Calculated properties

| formula | space group | case | method | remark | result | observed |
|---|---|---|---|---|---|---|
| Ti5C3As2 | R-3m | face: (0 0 1), rich: As | r2SCAN | - | γ_(001) (most stable termination, As-rich limit) 0.85 J/m^2; (001) work function (most stable termination, As-rich limit) 5.61 eV | - |
| germanium disulphide-II | - | - | r2SCAN+rVV10 | - | ρ_calc 3.25 g/cm^3; energy above the convex hull of competing phases -117 meV per atom; atomisation energy per atom 3.79 eV/atom | GeS2 (orthorhombic, Fdd2): density = 2.94 g/cm³ (287 K); GeS2 (phase not stated): cohesive energy = 3.63 eV per atom (heats of formation) |
| Zr3InN2 (10-10) surface | P63/mmc | - | r2SCAN | on (10−10), next to Zr | kinetic barrier to dissociation of surface-bound H2 with the r2SCAN meta-GGA 0.16 eV; DFT-r2SCAN energy of side-by-side H2 dissociation products -1.54 eV; transition-state energy ETS for dissociative adsorption of H2 (r²SCAN) -0.07 eV | - |
| Ga2Ca3O6 | Pc | - | HSE06 | - | calculated lowest direct bandgap 4.89 eV; ρ_calc 3.63 g/cm^3; energy above the convex hull of competing phases 57 meV per atom | - |
| SnNi4Zr (100) surface | F-43m | - | r2SCAN | - | ΔE_ads of undissociated CO2 at the r²SCAN level -1.49 eV | - |
| Bi2Ag4O5 | Pnna | - | HSE06 | - | magnetization M 0.00 μB per atom | - |
| Al3Ca2Ge (10-17) surface | R-3m | - | r2SCAN | - | E_vac − EF 3.26 eV | - |
| Cu2InAlTe4 | I-4 | - | r2SCAN+rVV10 | - | bulk modulus K 55 GPa | - |
| GaDy (010) surface | Cmcm | - | RPBE | - | E_ads(N) from RPBE -0.99 eV | - |
| GaMg2AgTe4 | I-42m | neutral Vac_Mg defect, Mg-rich regime | r2SCAN+rVV10 | - | formation energy 3.77 eV | - |
| SnTi5Zn4O16 | P1 | non-spin-polarized | r2SCANh | - | atomic volume 11.1 Å³ per atom | - |
| InErTe2 | R-3m | - | HSE06 | 4f levels left out | calculated band gap Eg 0.40 eV | - |
| ZnHf3N | Cmcm | F_i defect | r2SCAN | - | Eb of one added F atom 3.09 eV; partial atomic volume of a single added F atom 7.0 Å3; change in total magnetic moment of the cell on adding one F atom 0.00 μ_B | - |
| Re4As5S4 | F-43m | - | r2SCAN | - | magnetization M 0.00 μB per atom | - |
| sulphotsumoite (Bi3Te2S) | - | H_i defect | r2SCAN+rVV10, against HSE06's band edges | - | formation energy of H_i⁺ at the VBM 1.12 eV | - |
| NpCoPt | Imma | - | r2SCAN | - | atomic volume 17.4 Å³ per atom | - |
| Al4ThC4 (130) surface | I4/m | - | r2SCAN | - | ionization potential 4.24 eV | - |
| Ac3Cd2In3 | Cmcm | - | r2SCAN | - | average energy of a set of vacancies 1.28 eV | - |
| MgCd3S4 | P-43m | - | DD-RSH-CAM with spin-orbit coupling | - | calculated energy by which the lowest direct gap exceeds the band gap with the DD-RSH-CAM functional 0.00 eV | - |
| AlAgPd2 | P4/mmm | - | r2SCAN | - | magnetization M 0.00 μB per atom | - |
| alpha-germanium | - | - | r2SCAN | - | ρ_calc 5.28 g/cm^3; atomisation energy per atom 3.88 eV/atom | density = 5.33 g/cm³ (300 K), cohesive energy = 4.07 eV per atom (heat of sublimation) |
| Hf4SiC2 | Cmcm | (130) surface | the study of adsorption in HSE06 (starting from r2SCAN's structures) | - | adsorption energy E_ads of CO calculated with the HSE06 hybrid functional -2.045 eV | - |
| AgK2P | Cmcm | - | r2SCAN | - | atomic volume 28.2 Å³ per atom | volume = 28.14 Å³/atom (diffraction) |
| Rb6OBr4 | R-3c | - | r2SCAN+rVV10 | - | bulk modulus K 15 GPa | - |